Calculated properties

Formula  Symmetry  Case  Theory  Remark  Result  expt.
rocksalt potassium bromide  Fm-3m, no. 225  (001) surface, 9.8 Å film  GW (G0W0@r²SCAN)  doubtful  computed Eg 7.56 eV  bulk KBr (Fm-3m): band gap 7.4 eV
6H-BaFeO3  -  Li_Fe (site 2 of 2), 1 in 6  PBEsol  -  DOS within ~0.4 eV of EF 0.268 states/eV per atom; spin polarization near the Fermi level -28.82 %; net spin magnetic moment per cell 16.4 μB; largest local magnetic moment (spin contribution) 3.203 μB  -
Cs2PbF2Cl2  I4/mmm, no. 139  (100) surface, 7.3 Å film  r²SCAN  -  ionization energy 5.34 eV  -
epsilon-HFeO2  -  (100) surface, 8.3 Å film  PBEsol  doubtful: the cell isn't fully relaxed  work function φ 5.50 eV  -
Zr3ZnIn2  P4/mmm, no. 123  O_i⁰, 24-atom cell  LDA  -  DOS within ~0.4 eV of EF 0.680 states/eV per atom  -
Y3MoC3  Cmcm  neutral Mo-on-Y antisite (site 1 of 2), 28-atom cell  HSE12s  -  DOS within ~0.4 eV of EF 0.272 states/eV per atom  -
Sr3Pd3Si  P-1, no. 2  Si_i⁰, 28-atom cell, from the pure elements  PET-OMat-S (machine-learned potential)  -  defect formation energy 0.64 eV  -
BeCd2SeTe2  I-4m2  (100) surface, 10.6 Å film  HSE06  -  ionization energy 5.60 eV  -
ordered InTa0.5Nb0.5N2  P-6m2, no. 187  C_N (next to 3 In and 3 Nb), 25% C  r²SCAN  -  unit cell dimension a 3.136 angstrom; c 11.10 angstrom; average distance from the dopant site to its 6 nearest neighbors 2.251 angstrom; per-atom volume change ΔV/V0 2.339 %  -
V2Pd5  C2/c, no. 15  (001) surface, 10.4 Å film  TASK  -  computed Eg 0.00 eV  -
Zr2Ti3NbN6  P3m1  neutral Nb-on-Ti antisite (site 3 of 3), 48-atom cell  HSE06  doubtful: the cells may differ in a second way, such as a distortion that only some of them made, so their differences needn't come from the stated change  DOS within ~0.4 eV of EF 0.304 states/eV per atom  -
Ag2SnGeBr6  R3  I substituting for Br (site 1 of 2), 1 in 18  r²SCAN  -  unit cell dimension a 7.406 angstrom; c 20.60 angstrom; average distance from the dopant site to its 4 nearest neighbors 3.085 angstrom; per-atom volume change ΔV/V0 0.848 %  -
Zr3C2S  P63/mmc, no. 194  N_C, 1 in 16  LDA  doubtful: it includes the strain energy of another functional's geometry  substitutional energy -2.28 eV  -
PdAl3  Pnma, no. 62  Sn_Al (9-fold site), 1 in 24  SOGGA11  -  DOS within ~0.4 eV of EF 0.259 states/eV per atom  -
LiPdH  P4/mmm, no. 123  -  r²SCAN  -  unit cell dimension a 2.777 angstrom; c 3.924 angstrom  -
Sc4BiAs2  P21/m, no. 11  Sn_Bi, 1 in 4  r²SCAN  -  DOS within ~0.4 eV of EF 0.585 states/eV per atom  -
La6AlBi  P4/mmm, no. 123  -  HSE06  -  DOS within ~0.4 eV of EF 1.007 states/eV per atom  -
2H-tungsten disulphide  -  -  r²SCAN+rVV10  -  average volume per atom 18.1 Å³ per atom  volume 17.68 Å³/atom (diffraction)
Hf3Au5  P4/mmm, no. 123  V_Au⁰ (site 3 of 3), 32-atom cell, Au-rich  LDA  doubtful: it includes the strain energy of another functional's geometry  defect formation energy 2.38 eV  -
hexagonal Laves phase ZrV2  -  (10-10) surface, 13.4 Å film  r²SCAN+D3(BJ)+SOC  -  work function φ 3.60 eV  -
ordered GaP0.4As0.4Sb0.2  C2, no. 5  -  LDA  doubtful: it includes the strain energy of another functional's geometry  E_f -0.29 eV atom⁻¹  -
Ti4Pd4Zn  I4/mmm, no. 139  -  PBEsol  -  DOS within ~0.2 eV of EF 0.881 states/eV per atom; isotropic shear modulus μ (Hill approximation) 49.16 GPa; modulus of elasticity (Hill average) 134.2 GPa; c11 262.8 GPa; c12 101.8 GPa; c13 140.4 GPa  -
GaAlSSe2  Cc, no. 9  -  r²SCAN  -  computed widest band gap in the vicinity of the Fermi level 2.721 eV; computed energy gap between occupied and unoccupied states 2.721 eV  -
SrMgAg  -  (100)-oriented film, about 9 Å thick (on the ordered crystal's own axes)  LDA (VWN)  -  DOS within ~0.2 eV of EF 0.564 states/eV per atom  -
HfCrAl4  Pmma, no. 51  (001) surface, 6.6 Å film  PBEsol+DMFT  -  largest local d moment surviving at long times in the paramagnet 3.129 μB; maximum instantaneous local moment of a d shell 3.450 μB  -
La2Au4Ga3Si  P-4m2  neutral La-on-Ga antisite (4-fold site), 30-atom cell, from the pure elements  r²SCAN  -  defect formation energy 0.95 eV  -
CuAg3Bi2O8  P-1, no. 2  -  SevenNet-0 (machine-learned potential)  -  isotropic shear modulus μ (Hill approximation) 34.99 GPa; modulus of elasticity (Hill average) 94.46 GPa; maximum phonon frequency at Γ (simulation cell) 504.4 cm-1; enthalpy of mixing ΔH_mix from the I41/a end members Cu2BiO4 and Ag2BiO4 12.04 meV/atom; ν_VRH 0.350; longitudinal wave speed cL in a polycrystal 4.248 km/s  -
CePd2Si2  I4/mmm, no. 139  (100) surface, 4.1 Å film  HSE06  -  net magnetization 0.23 Bohr magnetons per atom  -
ZrSc2Pt3Zn3  Amm2  -  HSE06  -  DOS within ~0.4 eV of EF 0.577 states/eV per atom; maximum phonon frequency at Γ (simulation cell) 219.3 cm-1  -
Ba2SiSe2S3  Cm, no. 8  -  r²SCAN  doubtful: the cell and its end members may not have kept one structure  enthalpy of mixing ΔH_mix from the Cm end members Ba2SiSe5 and Ba2SiS5 -24.11 meV/atom  -
PbSn4S5  I4, no. 79  -  MACE-MPA-0 (machine-learned potential)  -  c11 96.25 GPa; c12 30.86 GPa; c13 16.68 GPa; c33 67.84 GPa; c44 -90.94 GPa  -
CrSb3S8  R-3m, no. 166  ultrathin sheet, 2 layers  HSE03  -  largest local magnetic moment (spin contribution) 2.864 μB  -